Calculations on tetragonal MgGa2Te4 (space group I-4) with HSE06 yield a calculated E_g^dir of 2.25 eV.
Calculations on orthorhombic K2Zn2SbP (space group Pmm2) with r2SCAN yield a calculated E_g^dir of 0.71 eV.
With r2SCANh, we obtain for cubic barium indium tantalate (space group Fm-3m) a calculated E_g^dir of 5.74 eV and a density ρ of 7.78 g/cm3.
With HSE06, we obtain for monoclinic Sr2GeSe4 (space group P2_1) a calculated E_g^dir of 2.60 eV. As measured, Sr2GeSe4 (Ama2) has a band gap of 2.0 eV (optical).
With HSE06, we obtain for monoclinic Ba(H2O2)2(O2) (space group C2/c) a calculated E_g^dir of 5.20 eV.
Calculations on monoclinic MoSi2O7 (space group C2) with HSE06 yield a calculated E_g^dir of 5.42 eV.
With HSE06, we obtain for tetragonal sodium ethanedioate (space group I4_1/amd) a calculated E_g^dir of 6.25 eV.
Calculations on monoclinic KSbCl4 (space group P2/c) with HSE06 yield a calculated E_g^dir of 4.40 eV.
Calculations on triclinic Li2VWO6 (space group P1) with r2SCAN yield a calculated E_g^dir of 0.84 eV.
Calculations on orthorhombic InAlP2 (space group Pmc2_1) with HSE06 yield a calculated E_g^dir of 2.41 eV. When Al0.5In0.5P (alloy, F-43m) is measured, the smallest direct gap is 2.61 eV (film, 6e+17 carriers per cm³, p-type cladding layer in laser structure, photoreflectance).
Calculations on orthorhombic NbVO5 (space group Cmcm) with HSE06 yield a calculated E_g^dir of 3.37 eV.
With HSE06, we obtain for NaVN2 (space group P4/nmm) a calculated E_g^dir of 0.82 eV.
With HSE06, we obtain for orthorhombic Cu2ZnBr2Cl2 (space group Fmm2) a calculated E_g^dir of 3.05 eV.
With HSE06, we obtain for tetragonal rubidium metaarsenite (space group I-4) a calculated E_g^dir of 4.68 eV.
With HSE06, we obtain for LiSr2CuAs2 (space group P-6m2) a calculated E_g^dir of 1.28 eV.
With HSE06, we obtain for K2UTiO6 (space group C2/m) a calculated E_g^dir of 3.69 eV.
Calculations on ZnP2 (space group P43212) with HSE06 yield a calculated E_g^dir of 0.58 eV. When ZnP2 (beta, monoclinic, P21/c) is measured, the band gap is 1.6 eV (exciton optical spectroscopy).
With HSE06, we obtain for trigonal lead niobate (space group P-31m) a calculated E_g^dir of 3.56 eV.
With HSE06, we obtain for rhombohedral SrGeH6 (space group R-3m) a calculated E_g^dir of 2.86 eV.
With HSE06, we obtain for rhombohedral silver bismuth sulphide (space group R-3m) a calculated E_g^dir of 1.86 eV.
Calculations on α-trimagnesium diantimonide with HSE06 yield a calculated E_g^dir of 1.77 eV.
With r2SCAN, we obtain for chalcopyrite copper aluminium disulphide a calculated E_g^dir of 2.26 eV. In experiments on CuAlS2 (I-42d), the band gap is 3.5 eV (chalcopyrite).
With r2SCANh, we obtain for rhombohedral AgSn2Se2I (space group R3m) a calculated E_g^dir of 1.87 eV and a density ρ of 5.61 g/cm3.
Calculations on orthorhombic strontium zincate (space group Pnma) with HSE06 yield a calculated E_g^dir of 3.85 eV. Experimentally, SrZnO2 (Pnma) has a band gap of 3.95 eV (nanostructure, optical absorption edge).
With HSE06, we obtain for ZrSn2O6 (space group P42/mnm) a calculated E_g^dir of 4.26 eV.
Calculations on monoclinic Ca2AlVO6 (space group P2_1/c) with r2SCANh yield a calculated E_g^dir of 2.78 eV and a density ρ of 4.15 g/cm3.
Calculations on orthorhombic FeSiSe (space group Pmn2_1) with HSE06 yield a calculated E_g^dir of 1.52 eV.
With r2SCANh, we obtain for rhombohedral K2ZrAs2O6 (space group R-3m) a calculated E_g^dir of 4.55 eV and a density ρ of 4.01 g/cm3.
With HSE06, we obtain for monoclinic Zr2Se3S3 (space group Pm) a calculated E_g^dir of 1.34 eV.
Calculations on cubic thallous borohydride (space group F-43m) with HSE06 yield a calculated E_g^dir of 4.83 eV.
With HSE06, we obtain for monoclinic PbPtI6 (space group C2/c) a calculated E_g^dir of 1.56 eV.
Calculations on tetragonal BaZrN2 (space group P4/nmm) with HSE06 yield a calculated E_g^dir of 2.04 eV. Experiment gives BaZrN2 (P4/nmm) a smallest direct gap of 1.99 eV (298 K, diffuse reflectance).